DFT results

At the SevenNet-0 (machine-learned potential) level, PrRu3B2 in P6/mmm ((0001) biaxial strain, ε = -1%) shows a V/N of 13.6 Å3/atom. In experiments on unstrained PrRu3B2 (P6/mmm), the volume is 13.32 Å³/atom (diffraction).
At the DFT-PBE level, Fe4Co3Mn in Cmmm shows a V/N of 11.6 Å3/atom.
According to DFT-PBEsol, Hf3TiO8 in Immm (+3% uniaxial strain along [100]) (remark: doubtful) has an E(ε) − E(0) of 12.00 meV per atom.
According to GFN1-xTB (tight binding), ordered Ga0.5Al0.5As in Cm (ordered variant in R3m) has an energy relative to the ordered P1 structure of 3.816 meV per atom.
According to SCAN, AuAlAsI in R3m has a conduction-band effective mass of 0.15 m_e.
According to optB86b-vdW, Co2Ag2AlAs in P3m1 (+3% uniaxial strain along [0001]) (remark: doubtful) has a magnetic moment of 0.00 μ_B/atom.
At the PBE+rVV10L level, HfVMnOs in F-43m shows an E_form of -0.31 eV atom⁻¹.
At the DFT-PBE level, HfSiC2 in P6_3mc shows a unit cell dimension a of 3.309 angstrom, a unit-cell parameter c of 11.18 angstrom, a crystal density of 7.224 g/cm^3 and an average nearest-neighbor distance ⟨d_NN⟩ of 1.976 angstrom.
At the PET-OMat-S (machine-learned potential) level, HfSnO4 in Cmmm ((010) biaxial strain, ε = -0.8%) shows a V/N of 12.5 Å3/atom.
At the EAM (force field) level, PdNi in Pmmn shows a minimum optical phonon frequency ω_min at the Γ point (imaginary modes negative) of 106.8 cm⁻¹.
According to PBEsol+D3(BJ), Na2LiF3 in P-3m1 ((0001) biaxial strain, ε = +2%) (remark: without LO-TO splitting) has a maximum zone-center phonon frequency (no LO-TO splitting) of 522 cm⁻¹.
At the DFT (LDA) level, Pb4Sn2Nb2O13 in Imm2 shows a hole effective mass m_h* harmonically averaged over directions of 1.133 m_e.
According to r2SCAN+D3(BJ), ordered MoS0.25Se0.25Te1.5 in Pm (-1% uniaxial deformation along [010]) has a calculated minimum direct energy gap of 0.741 eV.
At the B3LYP level, HfO2 in P42/nmc shows a calculated VBM–CBM gap of 6.63 eV. In the lab, HfO2 (phase not stated) shows a band gap of 5.68 eV (approximate value).
At the PET-OMAD-S (machine-learned potential) level, Ga5AlN6 in Cm ((001) biaxial strain, ε = +2.4%) shows a V/N of 11.6 Å3/atom.
At the DFT-PBEsol level, Ga2AlSbAs2 in P3m1 shows an elastic stiffness coefficient c44 of 31.40 GPa, a Voigt-Reuss-Hill Poisson ratio ν_VRH of 0.264, a Vickers hardness predicted by an empirical model of 5.175 GPa, a polycrystalline P-wave velocity of 4.675 km s⁻¹, a transverse elastic wave velocity in the polycrystal of 2.648 km s⁻¹ and a Debye temperature derived from elastic moduli of 300.6 K.